CdZnSi2Sb2P2 [C2] by SCAN+rVV10 -> formation enthalpy -0.04 eV/atom
trigonal CdGa2SnO6 [P-3m1, no. 164] by SevenNet-l3i5+D3(BJ) (machine-learned potential) -> min. optical phonon freq. at Γ (imag. as negative) 53.40 cm-1
tetragonal NbMoSi4 [P4/mmm, no. 123] by r2SCAN -> DOS within ~0.2 eV of EF 0.229 states/eV per atom, free-carrier plasma energy averaged over all directions 3.698 eV, basal-plane Drude plasma energy ħω_p 4.240 eV, intraband plasma frequency ωp (E ∥ c) 2.254 eV, directionally averaged resistivity–mean free path product 22.48 10⁻¹⁶ Ω m², bulk resistivity × MFP, basal plane 17.31 10⁻¹⁶ Ω m²
Ga3SbN3As [P3m1] by LDA -> formation enthalpy -0.45 eV/atom
tetragonal Rb2InBr5 [P4/mmm, no. 123] by PBEsol -> CBM effective mass 0.43 m_e
trigonal AuSbAs [P3m1, no. 156] by PET-OMAD-S (machine-learned potential) -> average volume per atom 21.5 Å³ per atom
monoclinic La4S2TeSeH4 [C2/m, no. 12], (010)-plane biaxial strain: +0.75% by HSE06 -> theoretical smallest direct gap 2.839 eV
hexagonal MgTi4AlC2 [P-6m2, no. 187] by SOGGA -> average volume per atom 14.3 Å³ per atom
trigonal Bi4P2S3 [P-3m1, no. 164] by PET-MAD-S 1.6+D3(BJ) (machine-learned potential) (remark: without LO-TO splitting) -> top zone-centre optical mode 269 cm-1
BeO [F-43m] by r2SCAN -> maximum phonon frequency at Γ (simulation cell) 925.5 cm-1
orthorhombic Ta2TiWSi4 [Pmm2, no. 25] by r²SCAN+SOC -> DOS within ~0.2 eV of EF 0.398 states/eV per atom
vacancy-ordered double perovskite cesium zirconium bromide [Fm-3m, no. 225] by r2SCAN (remark: doubtful) -> CBM effective mass 1.79 m_e
Hf4PtAg [P4/mmm] by rMS-RPBEl -> formation enthalpy -0.47 eV/atom
monoclinic K2CaIBr3 [Cm, no. 8], +1% axial strain in the [010] direction by r2SCAN -> a-axis lattice constant 13.77 Å, lattice parameter b 4.389 Å, lattice constant c 9.339 Å, mass density 3.259 g/cm³, mean NN distance 3.058 Å, d_min(I–first shell) 3.108 Å
ScZrN [P-6m2] by r2SCAN -> average volume per atom 15.9 Å³ per atom
tetragonal BaFe2PAs [I4mm, no. 107] by r2SCAN (remark: without LO-TO splitting) -> top zone-centre optical mode 415 cm-1
rhombohedral Sb3S2 [R-3m, no. 166] by PBEsol -> DOS within ~0.2 eV of EF 0.593 states/eV per atom
orthorhombic LaPd4Zn [Cmmm, no. 65], (100) biaxial strain, ε∥ = -4.5%, ε⊥ = 0 by PET-OMat-S (machine-learned potential) -> min. optical phonon freq. at Γ (imag. as negative) 47.73 cm-1
Zr3SeS5 [R3], +0.5% biaxial strain in the (0001) plane by HSE06+D3 -> theoretical bandgap energy 1.70 eV
Na2InGaS4 [I-4] by WC -> formation enthalpy -0.97 eV/atom
orthorhombic KBiTi2O6 [Pmm2, no. 25] by HSE06 -> mass density 5.428 g/cm³, mean NN distance 1.974 Å, a-axis lattice constant 3.758 Å, lattice parameter b 7.606 Å, lattice constant c 4.708 Å, average K-site bond length (4 nearest neighbors) 2.803 Å; vs lab value: K0.5Bi0.5TiO3 (alloy, tetragonal, P4mm): density 5.77 g/cm³ (ceramic, 298 K, X-ray density, powder XRD Rietveld)
monoclinic ordered Hf0.5Ti0.5Te3 [Pm, no. 6] by rev-vdW-DF2 -> average volume per atom 28.9 Å³ per atom
AgNi4Zn5 [P4/mmm] by MACE-MPA-0 (machine-learned potential) -> elastic stiffness constant C44 75.26 GPa, Voigt-Reuss-Hill Poisson ratio ν_VRH 0.375, aggregate compressional wave velocity VP 4.352 km/s, polycrystalline transverse sound velocity 1.946 km/s, Debye temperature (elastic) 278.9 K
tetragonal BaPt2Cu2 [I4/mmm, no. 139] by r²SCAN+SOC -> DOS within ~0.2 eV of EF 0.395 states/eV per atom
monoclinic Cu2Ga2SeTe3 [C2, no. 5], (001)-plane biaxial strain: -1.2% by PBEsol+D3(BJ) -> theoretical bandgap energy 0.27 eV
orthorhombic Sr3CaS2O2 [Cmmm, no. 65] by MS-PBEl (remark: doubtful: the cell and its end members may not have kept one structure) -> mixing energy relative to Sr3CaO4 and Sr3CaS4 in the Cmmm structure 257.6 meV per atom
BiSbTe3 [P21/m] by r2SCAN -> min. optical phonon freq. at Γ (imag. as negative) 27.86 cm-1
cubic TiNiCuAl [F-43m, no. 216], (001) biaxial strain, ε∥ = +1%, ε⊥ = 0 by optB86b-vdW -> DOS within ~0.2 eV of EF 0.531 states/eV per atom, ⟨vF⟩ 3.090 10⁵ m/s, strain energy 2.513 meV per atom, avg. in-plane stress (+ = tension) 3.172 GPa
Sn4Ge7Pb [P3m1] by HSE06 -> formation enthalpy 0.14 eV/atom
tetragonal Al3P2As [I-4m2, no. 119] by PBEsol (remark: doubtful) -> lattice thermal conductivity in the c direction at 300 K 30.36 W m-1 K-1
rhombohedral HfSi6C2Ge5 [R3m, no. 160] by r²SCAN+rVV10 -> DOS within ~0.4 eV of EF 0.116 states/eV per atom
Zr2CS MAX phase [P63/mmc], -1.5% biaxial strain in the (10-10) plane by mBEEF -> theoretical bandgap energy 0.00 eV; vs lab value: unstrained Zr2CS (211 MAX phase, hexagonal, P63/mmc): band gap 0 eV (metallic, no gap)